DFT results

## orthorhombic Nb1 Si1 [Cmmm]
LDA results
remark: doubtful: it includes the strain energy of another functional's geometry
formation enthalpy: -0.4 eV atom⁻¹

## tetragonal Ag1 Al2 S4 [P-42m], biaxial ε∥ = +1.5%, (001) plane
HISS results
cell volume per atom: 22 A^3/atom

## trigonal Al2 Fe9 Zn1 [P-3m1]
r2SCAN results
remark: without LO-TO splitting
maximum zone-center phonon frequency (no LO-TO splitting): 368 cm^-1

## monoclinic Pb7 S1 Te6 [C2/m], biaxial ε∥ = +0.5%, (001) plane
SevenNet-0 (machine-learned potential) results
cell volume per atom: 34 A^3/atom

## monoclinic Ge3 Nb2 Zr2 [C2/m], biaxial ε∥ = +1.5%, (001) plane
HSE06 results
cell volume per atom: 19 A^3/atom

## hexagonal Pt1 Rh1 Ru6 [P-6m2], in the RhCo6Pt lattice
r2SCAN results
bulk modulus B0: 636 GPa

## AlSBr [P3m1]
G0W0+BSE results
index of refraction n at a wavelength of 589 nm accounting for electron-hole attraction: 2.004

## cubic Pt7 Sn1 [Fm-3m]
r2SCAN+SOC results
electronic density of states near the Fermi level (within about 0.2 eV): 0.944 states/eV per atom

## orthorhombic Nb1 V2 W9 [Immm]
r2SCAN results
unit-cell parameter a: 4.453 Å
lattice constant b: 6.298 Å
lattice parameter c: 13.35 Å
ρ: 16.41 g/cc
mean nearest-neighbour (NN) spacing: 2.700 Å
shortest center-to-vertex distance in the W coordination polyhedron: 2.684 Å

## monoclinic C2H4O2SSe [Pc], -1% uniaxial deformation along [010]
rVV10 results
cell volume per atom: 12 A^3/atom
expt.: unstrained C2H4O2SSe (Pc): volume = 11.87 Å³/atom (173 K, diffraction)

## monoclinic As1 F1 S1 [P21]
rVV10 results
calculated VBM–CBM gap: 2.0 eV

## monoclinic Fe4 Ni2 Pt3 [C2/m]
PBEsol results
formation enthalpy: -0.1 eV atom⁻¹

## orthorhombic O3 Sc2 [Pbca], biaxial ε∥ = +2.4%, (100) plane
rigid-ion Morse (force field) results
cell volume per atom: 12 A^3/atom
expt.: unstrained O3 Sc2 (Ia-3): volume = 11.80 Å³/atom (diffraction)

## orthorhombic Ti3Sn, biaxial ε∥ = -3%, (001) plane
PET-MAD-S 1.6 (machine-learned potential) results
strain energy Es: 23.82 meV atom⁻¹
mean biaxial stress (tension positive): -7.567 GPa

## trigonal Cu2 Ir1 Ni3 [P-3m1]
MVS results
electronic density of states near the Fermi level (within about 0.4 eV): 0.908 states/eV per atom
spin polarization near EF: -63.23 %
highest spin moment of any atom: 0.988 μB

## trigonal Hf7 N4 Ta1 [P3m1]
LDA results
remark: doubtful: it includes the strain energy of another functional's geometry
formation enthalpy: -1.5 eV atom⁻¹